[PET-OMAD-S (machine-learned potential)] Si2 Ta1 W1 (space group P-6m2): lowest optical phonon at the zone centre (negative if imaginary) = 126.5 cm⁻¹
[LDA] gallium(III) telluride (Ga2Te3) (space group I41md): formation energy = -0.3 eV/atom; vs observed: Ga2Te3 (F-43m): formation enthalpy = -193 kJ/mol, or -0.40006 eV/atom (298 K, calorimetry)
[MS-B86bl] Mn2As (space group P4/nmm), on the lattice of Mn2Sb: density of states within about 0.2 eV of the Fermi level = 0.662 states/eV per atom, spin polarisation near the Fermi level = -29.78 %, largest spin moment on one atom = 4.095 μB; vs observed: unstrained Mn2As (P4/nmm): ordered moment = 3.7 μB (for Mn, site I, neutron diffraction)
[HSE06] WRu4Al3 (space group I4/mmm), -2.25% uniaxial strain along [100]: lowest optical phonon at the zone centre (negative if imaginary) = 143.9 cm⁻¹
[GGA-PBEsol] wurtzite boron phosphide, biaxially strained by -2% in the (0001) plane: calculated smallest direct gap = 2.760 eV; vs observed: BP (F-43m): smallest direct gap = 4.25 eV (film, photo- and electroreflectance)
[PET-MAD-S 1.6 (machine-learned potential)] Hf2InN (space group P63/mmc): lowest optical phonon at the zone centre (negative if imaginary) = 45.99 cm⁻¹
[MACE-MPA-0 (machine-learned potential)] ordered Sn0.2Ge0.1Si0.7 (space group R3m): elastic constant C44 = 29.79 GPa, Poisson's ratio (Hill average) = 0.305, Vickers hardness (empirical estimate) = 5.085 GPa, longitudinal speed of sound in a polycrystal = 5.792 km/s, transverse speed of sound in a polycrystal = 3.069 km/s, elastic Debye temperature = 356.4 K
[HSE06] Ba3 Cu2 Mg2 P4 (space group P-3m1): calculated smallest direct gap = 1.408 eV
[r²SCAN] Ca2 Ga1 O6 Sb1 (space group C2/m): calculated band gap = 3.1 eV
[mBEEF] Ga1 N5 Y4 (space group Imm2): volume = 17 Å³/atom
[PBEsol+DMFT] Nb1 O6 Sr2 Ti1 (space group I4/m), +1% uniaxial strain parallel to [110]: largest lasting moment of a d shell in the paramagnet = 0.146 μB, largest instantaneous moment of a d shell = 1.433 μB, mass enhancement of the quasiparticles = 1.231
[vdW-DF2] Ba1 N2 Sn2 (space group R-3m) (remark: doubtful: it relaxed to a cell whose proportions differ from the given one's by over 8%; without LO-TO splitting): highest zone-center phonon frequency = 434 cm-1
[PET-OMat-S (machine-learned potential)] RePt5 (space group Cmmm): shear modulus (Hill average) = 87.27 GPa, Young's modulus (Hill average) = 234.8 GPa, Poisson's ratio (Hill average) = 0.345, longitudinal speed of sound in a polycrystal = 4.215 km/s, transverse speed of sound in a polycrystal = 2.049 km/s, elastic Debye temperature = 275.1 K
[HSE06] Ca1 Hf1 Pt2 Ti1 (space group I-4m2): density of states within about 0.2 eV of the Fermi level = 0.400 states/eV per atom, shear modulus (Hill average) = 41.08 GPa, Young's modulus (Hill average) = 110.5 GPa, elastic constant C11 = 181.2 GPa, elastic constant C12 = 89.53 GPa, elastic constant C13 = 93.42 GPa
[r2SCAN+rVV10] rhombohedral lanthanum ferrite (space group R-3c), -1% uniaxial strain parallel to [0001]: spin polarisation near the Fermi level = -17.61 %, largest spin moment on one atom = 3.968 μB, energy relative to the unstrained cell = 1.043 meV/atom, uniaxial stress, positive in tension = -2.325 GPa; vs observed: unstrained LaFeO3 (Pnma): ordered moment = 4.6 μB (for Fe)
[AM05] Hf1 Re1 (space group Pm-3m): elastic constant C44 = 82.99 GPa, Poisson's ratio (Hill average) = 0.328, longitudinal speed of sound in a polycrystal = 4.364 km/s, transverse speed of sound in a polycrystal = 2.208 km/s, elastic Debye temperature = 286.7 K
[GGA-PBEsol] pyrochlore scandium disilicate (space group Fd-3m), biaxially strained by -3% in the (111) plane: calculated band gap = 3.7 eV
[GGA-PBEsol] RbAuSeTe2 (space group C2/c): mean electron effective mass = 0.20 m_e
[r²SCAN] ordered CsVTe0.5S0.5Se2 (space group P1): lowest optical phonon at the zone centre (negative if imaginary) = 32.66 cm⁻¹
[r2SCAN+rVV10] Co1 La1 Sb2 (space group P4/nmm): net magnetic moment = 0.3 μB/atom
[MACE-MPA-0+D3(BJ) (machine-learned potential)] Cd1 Mg2 S6 Zn3 (space group P3m1): shear modulus (Hill average) = 20.09 GPa, Young's modulus (Hill average) = 54.69 GPa, elastic constant C11 = 97.00 GPa, elastic constant C12 = 54.57 GPa, elastic constant C13 = 44.51 GPa, elastic constant C33 = 111.1 GPa
[HSE06+D3(BJ)] gallium(II) sulfide (GaS) (space group R3m): calculated band gap = 2.3 eV; vs observed: GaS (3-layer polytype, R3m): band gap = 2.53 eV (nanostructure, optical)
[PET-MAD-S 1.6 (machine-learned potential)] PtSnS (space group Pca21): bulk modulus = 115 GPa
[HSE06] Cd3IrAu2 (space group P4/mmm): density of states within about 0.2 eV of the Fermi level = 0.242 states/eV per atom
[r²SCAN] ordered Ba0.5Ca0.5CuAs0.5P0.5 (space group C2/m): volume = 21 Å³/atom
[GGA-PBEsol] Ga3 In2 N7 Sc2 (space group R3m) (remark: without LO-TO splitting): highest zone-center phonon frequency = 650 cm-1
[PET-MAD-S 1.6 (machine-learned potential)] Nb1 V5 (space group P-3m1): formation energy = 0.0 eV/atom
[LDA] F4 Mg1 Rb1 Tl1 (space group I4mm), biaxially strained by -2.4% in the (001) plane: energy relative to the unstrained cell = 8.310 meV/atom, mean in-plane stress, positive in tension = -3.504 GPa
[MS2] omega-zirconium: volume = 23 Å³/atom; vs observed: Zr (Im-3m): volume = 23.72 Å³/atom (diffraction)
[vdW-DF3-opt2] MoSi2-type Ti2Pd (space group I4/mmm), +1.5% (110) biaxial strain, out-of-plane dimension fixed: calculated band gap = 0.0 eV
[r²SCAN] Ta5As2P3 (space group P-6m2): lattice constant a = 3.351 Å, lattice constant c = 16.86 Å, density = 11.62 g/cm³, mean distance to the nearest neighbour = 2.547 Å
[HSE06] ZnIn2SiN4 (space group I-42m), on the lattice of ZnIn2GeN4: mean distance to the nearest neighbour = 1.925 Å, mean distance from the Si site to its 4 nearest neighbours = 1.784 Å